At the GFN1-xTB (tight binding) level, 2H-WSe2 (ε_biax = +1.2% in the (0001) plane) shows an average volume per atom of 19.2 Å3/atom. Experiment gives unstrained WSe2 (P63/mmc) a volume of 20.15 Å³/atom (diffraction).